Within HSE06, ZrCu$_{5}$ (P6/mmm) is found to have an atomic volume of 14.1 Å³/atom.
TeAt (P-1) was studied in BEEF-vdW (remark: doubtful: it relaxed to a cell whose proportions differ from the given one's by over 8%), where its atomic volume equals 54.3 Å³/atom.
Within PBEsol, ordered In$_{0.5}$Ga$_{0.5}$As$_{0.25}$Sb$_{0.25}$P$_{0.5}$ (Pm) (at 1 GPa) is found to have an atomic volume of 24.9 Å³/atom.
NiO$_{2}$ (P6$_{3}$mc) (+1.5% biaxial strain in the (0001) plane) was studied in vdW-DF-cx (remark: doubtful: it relaxed to a cell whose proportions differ from the given one's by over 8%), where its atomic volume equals 9.7 Å³/atom.
Within PBEsol, Al2CTe (I-42d) is found to have an atomic volume of 18.5 Å³/atom.
ordered KLiSe$_{0.25}$S$_{0.25}$Te$_{0.5}$ (I4mm) was studied in WC, where its atomic volume equals 25.9 Å³/atom.
Within PBEsol, WMn$_{2}$Pt (P4/mmm) is found to have an atomic volume of 12.9 Å³/atom.
CsAg$_{2}$RhF$_{6}$ (R-3) (-0.8% uniaxial strain along [11-20]) was studied in r2SCAN, where its atomic volume equals 17.6 Å³/atom.
Within LDA, Nb$_{3}$Co$_{2}$Ga$_{3}$ (P-62m) (remark: doubtful) is found to have an atomic volume of 14.4 Å³/atom.
alpha-Ti (P63/mmc) was studied in AM05, where its atomic volume equals 16.7 Å³/atom. Measurements on Ti (P63/mmc) find a volume of 17.66 Å³/atom (diffraction).
Within SG4, Nb$_{2}$Ru (Fmmm) is found to have an atomic volume of 16.2 Å³/atom.
ordered Al$_{1.5}$Ga$_{0.5}$Se$_{3}$ (Cm) was studied in r2SCAN+SOC, where its atomic volume equals 27.9 Å³/atom.
Within MACE-MPA-0 (machine-learned potential), ordered ZnS$_{0.25}$Se$_{0.5}$Te$_{0.25}$ (Pmm2) is found to have an atomic volume of 24.3 Å³/atom.
Within r2SCAN+D3(BJ), ordered KNa$_{0.5}$Li$_{0.5}$S$_{0.5}$Se$_{0.5}$ (Pmm2) (+0.5% biaxial strain in the (100) plane) is found to have an atomic volume of 24.8 Å³/atom.
NaRb2TlF6 (R-3) (-1.5% biaxial strain in the (0001) plane) was studied in PBEsol, where its atomic volume equals 16.9 Å³/atom.
Within r2SCAN-L, Au3SnBiSb (Cmcm) is found to have an atomic volume of 24.6 Å³/atom.
Within r2SCAN, Nb$_{5}$VMo$_{2}$ (C2) (-4.5% uniaxial strain along [100]) is found to have an atomic volume of 16.7 Å³/atom.
K2GaInO4 (P2/m) was studied in PBEsol, where its atomic volume equals 13.2 Å³/atom.
CaLu2Ru (P4/mmm) was studied in LAK, where its atomic volume equals 27.7 Å³/atom.
RbAgCdTe$_{2}$ (I-4m2) was studied in r2SCAN, where its atomic volume equals 32.7 Å³/atom.
Within PET-OMAD-S (machine-learned potential), triclinic Cu$_2$Hg$_2$Sc$_2$TeS$_5$ (No. 1) is found to have an atomic volume of 23.0 Å³/atom.
Within PET-MAD-S 1.6 (machine-learned potential), NaCl-type TlI is found to have an atomic volume of 43.6 Å³/atom. In experiments on TlI (Pm-3m), the volume is 36.99 Å³/atom (diffraction).
Within LDA, Pb$_{2}$MgSSe$_{2}$ (Imm2) (+0.75% uniaxial strain along [100]) is found to have an atomic volume of 24.2 Å³/atom.
Within WC, Cs$_{3}$Cl$_{2}$I (P-3m1) is found to have an atomic volume of 45.7 Å³/atom.